## In3As2Sb in Imm2
GGA-PBEsol results
formation energy from the elements: -0.14 eV per atom

## ZrN in P63/mmc
LDA results
density of states N(E) averaged over approximately EF ± 0.2 eV: 0.259 states/eV per atom

## ordered AlP0.25As0.5Sb0.25 in Pmm2
GGA-PBE results
mh* (harmonic average over directions): 0.356 m_e
modulus of rigidity (Hill average): 38.15 GPa
Young's modulus (Voigt–Reuss–Hill average): 95.70 GPa
Hill-averaged Poisson ratio: 0.254
Vickers hardness (empirical model): 5.760 GPa

## Rh3Ge in Pm-3m
GGA-PBE results
c44: 100.5 GPa
Hill-averaged Poisson ratio: 0.377
isotropic aggregate VP: 5.128 km/s
shear sound speed (polycrystalline): 2.282 km/s
θD from elastic constants: 315.8 K

## NiPd in R-3m
MACE-MPA-0 (machine-learned potential) results
formation energy from the elements: 0.07 eV per atom

## ordered In0.5Ga0.5P in P3m1
PBE0 results
calculated electronic band gap: 2.16 eV
experimental value: In0.5Ga0.5P (alloy, F-43m): band gap = 1.9 eV (295 K)

## MoSeS in P-6m2, +1.5% biaxial strain in the (0001) plane
LDA results
calculated electronic band gap: 0.34 eV
experimental value: MoSeS (P3m1): optical gap = 1.78 eV (film, 1 layer, 0 K, photoluminescence of the neutral exciton)

## ScAlO3 in R3c, at 7.5 GPa
GGA-PBEsol results
cell parameter a: 5.030 Å
unit cell dimension c: 12.93 Å
calculated density: 4.220 g/cc
mean nearest-neighbour distance: 1.896 Å
minimum first-shell distance around Sc: 2.034 Å
longest Sc bond length in the first coordination shell: 2.186 Å
experimental value: ScAlO3 (perovskite, Pnma) at ambient pressure: density = 4.28 g/cm³

## SnSb2Te4 in I-4m2, -3% uniaxial strain along [001], other dimensions held
GGA-PBEsol results
ΔE vs. the undeformed cell: 9.222 meV/atom
tension-positive uniaxial stress: -3.151 GPa

## AlB7N8 in Cmm2
MACE-MPA-0+D3(BJ) (machine-learned potential) results
remark: doubtful: it relaxed to a cell whose proportions differ from the given one's by over 8%
mean atomic volume: 10.3 Å3/atom

## ordered WS1.25Te0.75 in Pm
PBE+D3(BJ) results
remark: doubtful: the gap is so narrow that the bands may be inverted
conduction-band effective mass: 0.42 m_e

## BaHfGe2Cl in Cc, +2.4% uniaxial strain along [100]
GGA-PBE results
calculated electronic band gap: 0.00 eV

## Zr2HfC3 in P-3m1, on the lattice of Zr2TiC3
GGA-PBE results
mean nearest-neighbour distance: 2.293 Å
average distance from the Hf site to its 6 nearest neighbors: 2.284 Å

## Al4NAs3 in Amm2
GGA-PBE results
density of states N(E) averaged over approximately EF ± 0.2 eV: 0.112 states/eV per atom

## Hf2FePt3 in R-3m
r²SCAN results
remark: doubtful: it includes the strain energy of another functional's geometry
formation energy from the elements: -0.77 eV per atom

## ordered CdSn0.5Ge0.5O3 in R3
GGA-PBEsol results
mean atomic volume: 11.4 Å3/atom

## MgGaAlO4 in Imma, -1% biaxial strain in the (001) plane
PET-OMAD-S (machine-learned potential) results
ΔE vs. the undeformed cell: 1.330 meV/atom
mean in-plane stress σ∥ (positive = tensile): -2.196 GPa

## ordered CoGe0.5Si0.5 in Pmn2_1
PW91 results
density of states N(E) averaged over approximately EF ± 0.2 eV: 0.489 states/eV per atom
spin polarisation of the electronic states near the Fermi level: -29.24 %
maximum atom-resolved spin moment: 0.421 Bohr magnetons

## Pd
GGA-PBE results
remark: doubtful
c11: 203.4 GPa
c12: 154.0 GPa
Hill-averaged Poisson ratio: 0.381
isotropic aggregate VP: 4.464 km/s
experimental value: C11 = 227 GPa (cubic, single crystal, 298 K, adiabatic), C12 = 176.1 GPa (0 K, low-temperature limit), Poisson's ratio = 0.39 (fcc), longitudinal speed of sound = 4540 m/s (fcc, 293 K)

## ordered In0.75Al0.25As in R3m, +0.75% biaxial strain in the (0001) plane
GGA-PBEsol results
mean atomic volume: 27.6 Å3/atom

## V3In2N in P4_132
TPSS results
remark: doubtful: it includes the strain energy of another functional's geometry
formation energy from the elements: -0.15 eV per atom

## TaNbCN in Pm, +3% uniaxial strain along [100], other dimensions held
LAK results
density of states N(E) averaged over approximately EF ± 0.2 eV: 0.474 states/eV per atom

## ordered In1.5Ga0.5O3 in R3
GGA-PBE results
remark: doubtful
mh* (harmonic average over directions): 1.682 m_e

## rock salt YN
GGA-PBEsol results
remark: without LO-TO splitting
highest phonon wavenumber at q = 0 (without LO–TO splitting): 185 cm^-1